DFT results

Formula; Symmetry; Case; Functional; Remark; Result; expt.
EuNiIn5; P4/mmm; -; r²SCAN; -; atomic volume 23 A^3/atom; -
MAX-phase Nb2GaC; -; -; GGA-PBEsol; -; "density ρ 7.83 g/cm3; N(EF) 0.44 per eV per atom"; density 7.73 g/cm³ (theoretical density from lattice parameters)
MoNi3; Pmmn; (100) surface, no spin; r2SCAN+rVV10; -; vacuum work function 5.2 eV; -
Ni2InGe; Pbcm; -; r²SCAN; -; "density ρ 8.36 g/cm3; energy above the lowest-energy combination of other phases 48 meV per atom; E_coh per atom 4.10 eV/atom; N(EF) 0.42 per eV per atom"; -
FeIr4; I4/m; -; r²SCAN; -; ΔHf -0.1 eV/atom; -
Ni4GeAs; Pnma; -; r²SCAN; -; "Ead of H using r²SCAN -0.45 eV; Ead of N using r²SCAN 0.35 eV; E_ads(H) − E_ads(N) (r2SCAN) -0.80 eV"; -
PrAsO3; P21/m; -; G₀W₀@r2SCAN; 4f levels left out; theoretical fundamental band gap from G₀W₀ 4.71 eV; -
La4Se7S; P1; -; r2SCAN+rVV10; -; theoretical minimum vertical gap between the valence and conduction bands 0.95 eV; -
BiInSe3; R-3m; no spin; rev-vdW-DF2; -; ΔHf -0.4 eV/atom; -
NiO; Fm-3m; (100) surface; r2SCAN+rVV10; -; ionization potential (IP) 4.8 eV; NiO (Fm-3m): ionisation energy 5.4 eV
Ti5C3Se2; R-3m; -; r²SCAN; -; atomic volume 13 A^3/atom; -
Mg4Ga8Sn3SiN16; I-4m2; -; r2SCANh; -; ΔHf -0.6 eV/atom; -
Zr24BeAl6N12; Amm2; non-spin-polarized; r²SCAN; -; "density ρ 6.21 g/cm3; E_coh per atom 6.28 eV/atom; N(EF) 0.39 per eV per atom"; -
ZrNbGa; P63/mmc; (11-20) surface; r2SCAN+rVV10; -; γ_surf 2.3 J m⁻²; -
SrSc2O4; Cmcm; -; HSE; -; theoretical minimum vertical gap between the valence and conduction bands 4.57 eV; -
Sr3Cu4Ge4; Immm; -; r²SCAN; -; "density ρ 5.84 g/cm3; energy above the lowest-energy combination of other phases 30 meV per atom; E_coh per atom 3.75 eV/atom; N(EF) 0.40 per eV per atom"; -
La3As4; I-43d; -; r²SCAN; -; "density ρ 6.37 g/cm3; energy above the lowest-energy combination of other phases 220 meV per atom; E_coh per atom 4.69 eV/atom; N(EF) 0.68 per eV per atom"; -
Y2Zr3Ge4; P21/c; -; r²SCAN; -; bulk modulus 109 GPa; -
NiUO4; Imma; -; r2SCAN+U; -; formation energy of a surface O vacancy 3.69 eV; -
Gd3Pd5; Cmcm; -; GGA-PBEsol; the magnetic order is undecided; net magnetic moment μ 0.9 Bohr magnetons per atom; -
PrTiGe; P4/nmm; (001) surface plane; learned potential, on a structure that it relaxed and DFT didn't; -; CO adsorption energy E_ads by machine-learned force field (MLFF-optimised geometry, not re-optimised with DFT) -1.30 eV; -
Al3BC; P63cm; -; r²SCAN; -; "density ρ 2.86 g/cm3; energy above the lowest-energy combination of other phases -77 meV per atom; E_coh per atom 5.11 eV/atom"; -
Gd3YO6; R-3; (21-31) surface plane; r²SCAN; -; γ_surf 1.2 J m⁻²; -
LaY3Sb4; Cmmm; -; r2SCAN+rVV10; -; bulk modulus 63 GPa; -
Y3Ni2In3; P-62m; -; r²SCAN; -; atomic volume 22 A^3/atom; -
GeSe3; P21/m; (100) surface plane; band alignment in G0W0 (on r2SCAN's bands); "about 0.5 eV more on a face of like energy; the crystal distorts in a learned potential"; "G0W0 ionization potential 4.89 eV; depth of the G0W0 quasiparticle conduction band edge below the vacuum level 4.39 eV; depth of the G₀W₀ valence band maximum below the water oxidation level at pH 7 -0.36 eV"; -
Cs2Pt3Se4; Fmmm; -; r2SCAN+rVV10; -; atomic volume 28 A^3/atom; -
Sc4As3; I-43d; -; r2SCAN, harmonic; -; "min ω_opt(Γ) (r2SCAN, < 0 if imaginary) 110 cm-1; r2SCAN frequency of the highest-lying Γ phonon before the LO-TO correction 252 cm-1; DFT (r2SCAN) frequency of the lowest-lying period-doubling lattice mode (imaginary taken as negative) 76 cm-1; largest-magnitude imaginary frequency in the r2SCAN phonon spectrum (shown as negative, 0 if none) 0 cm-1; highest frequency in the r²SCAN phonon dispersion 253 cm-1; ⟨ωph⟩ (r2SCAN) 175 cm-1"; -
TlLaTe4; P4/nbm; -; r2SCAN+rVV10; -; "modulus of rigidity 18 GPa; modulus of elasticity 45 GPa"; -
Y2AuSe; Cmcm; neutral selenium vacancy defect (v_Se); r²SCAN; -; total magnetic moment difference (cell with one vacancy minus perfect cell) 0.00 Bohr magnetons; -
Pb2Sb2O7; Ima2; -; r²SCAN; -; atomic volume 14 A^3/atom; volume 13.93 Å³/atom (diffraction)
Ni; Fm-3m; -; r²SCAN; -; average energy of a set of vacancies 1.54 eV; -